With DFT-r2SCAN, we obtain for Tl2LuLi in I4/mmm, #139 a formation energy per atom of -0.32 eV atom⁻¹.
Calculations on InLuS2 in R-3m, #166 with DFT-r2SCAN yield a volume of 24.6 Å3/atom.
Calculations on PtCa2Te2Cl4 in P-3m1, #164 with DFT-HSE06 yield a computed VBM–CBM gap of 1.29 eV.
Calculations on Ga2AgLiS4 in I-4, #82 with DFT-r2SCAN yield an inverse absorption coefficient α⁻¹ at 30.4 nm from time-dependent density functional theory of 53.9 nm, an inverse absorption coefficient α⁻¹ at 58.4 nm from time-dependent density functional theory of 19.1 nm, a reflectance at a wavelength of 30.4 nm from time-dependent density functional theory of 0.17 %, a reflectance at a wavelength of 58.4 nm from time-dependent density functional theory of 5.3 % and an optical penetration depth at 30.4 nm divided by that at 58.4 nm of 2.8.
Calculations on Zr3Nb6Ge2C7 in R-3m with r²SCAN, at 300 K with vibrations yield a r2SCAN volume at room temperature including vibrational effects of 13.32 Å3/atom.
Calculations on Tl2SeO3 in P321, #150 with r²SCAN+rVV10 yield a D_calc of 7.42 g/cm3 and a cohesive energy Ec of 3.56 eV atom⁻¹.
Calculations on Tl3GaF6 in Fm-3m with DFT-r2SCAN yield a formation energy per atom of -2.33 eV atom⁻¹.
With r²SCAN+rVV10, we obtain for V3O6(PO4) in P-4 a D_calc of 3.57 g/cm3 and a cohesive energy Ec of 5.81 eV atom⁻¹.
With r²SCAN+rVV10, we obtain for 4H-SnS2 an electron density-of-states effective mass of 0.95 m_0, an effective electron mass mn* in the direction of lowest mass of 0.36 m_0, a heaviest principal electron mass of 0.63 m_0, an energy separation to the next conduction band at the CBM of 0.39 eV, a hole DOS mass of 6.36 m_0 and a hole effective mass in the lightest direction of 0.62 m_0.
With DFT-r2SCAN, we obtain for CuDyS2 in R-3m, #166 a volume of 25.3 Å3/atom. When CuDyS2 (Pnma) is measured, the volume is 20.95 Å³/atom (diffraction).
With DFT-PBEsol, we obtain for OsTcNb2 in Fm-3m, #225 an e-ph-limited resistivity at room temperature, minimised over current direction of 28.11 micro-ohm cm, an electrical resistivity anisotropy ratio (max/min) of 1.00, an electron-phonon resistivity at 77 K in the Ziman approximation of 4.14 micro-ohm cm, a temperature coefficient of resistivity (TCR) due to electron-phonon scattering at room temperature of 0.36 % per K, a Drude scattering time τ at room temperature of 5.1 fs and a ħω_p (PBEsol) of 5.87 eV.
Calculations on AgLaSi2 in Cmcm, #63 with DFT-r2SCAN yield a formation energy per atom of -0.57 eV atom⁻¹.
With DFT (LDA), we obtain for WUB4 in Cmmm, #65 an inverse absorption coefficient α⁻¹ at 30.4 nm from time-dependent density functional theory of 17.9 nm, an inverse absorption coefficient α⁻¹ at 58.4 nm from time-dependent density functional theory of 7.7 nm, a reflectance at a wavelength of 30.4 nm from time-dependent density functional theory of 1.53 % and a reflectance at a wavelength of 58.4 nm from time-dependent density functional theory of 22.2 %.
With DFT-r2SCAN, we obtain for Cu3Ge4As7 in C2, #5 a volume of 21.5 Å3/atom.
Calculations on Ba4O5 in P4mm, #99 with DFT-PBEsol yield a magnetic moment per atom of 0.00 μB per atom.
Calculations on BaB2O4 in P2_1/c, #14 with DFT-r2SCAN yield a D_calc of 3.74 g/cm3 and a cohesive energy Ec of 6.57 eV atom⁻¹. Experimentally, BaB2O4 (β, R3c) has a density of 3.849 g/cm³.
Calculations on Cd3Si6P8 in P4_332, #212 with r²SCAN+rVV10 yield an energy above the lowest-energy combination of other phases of 28 meV atom⁻¹.
Calculations on Tl2HgSiTe4 in I-42m with r²SCAN+rVV10 yield a magnetic moment per atom of 0.00 μB per atom.
With r²SCAN with independent particles and HSE06's gap, we obtain for tetragonal rutile SnO2 (gap: HSE06, wavelength: 589, thickness: 500) a high-frequency dielectric constant ε∞ in the independent-particle approximation of 3.75. Experimentally, it has an electronic permittivity of 3.9 (rutile).
With DFT-PBE, we obtain for Bi3Rh3Li2 in P6_3/mcm, #193 a magnetic moment per atom of 0.00 μB per atom.
Calculations on Na3PO2S2 in Cm, #8 with r²SCAN+rVV10 yield a D_calc of 2.23 g/cm3 and a cohesive energy Ec of 4.07 eV atom⁻¹.
Calculations on WS4 in C2, #5 with r²SCAN+D4 yield a hole effective mass in the lightest direction of 1.10 m_0, a hole effective mass in the heaviest direction of 23.84 m_0, an energy separation between the highest and second-highest valence bands at the VBM k-point of 0.34 eV and a mean conduction-band effective mass parallel to the layers of 0.31 m_0.
With r²SCAN+rVV10, we obtain for Cs2MoSe4 in Pnma a volume of 35.8 Å3/atom.
With r²SCAN+rVV10, we obtain for InSI in Pmmn, #59 an electron density-of-states effective mass of 0.77 m_0, an effective electron mass mn* in the direction of lowest mass of 0.27 m_0, a heaviest principal electron mass of 3.52 m_0, an energy separation to the next conduction band at the CBM of 0.39 eV, a hole DOS mass of 1.13 m_0 and a hole effective mass in the lightest direction of 0.24 m_0.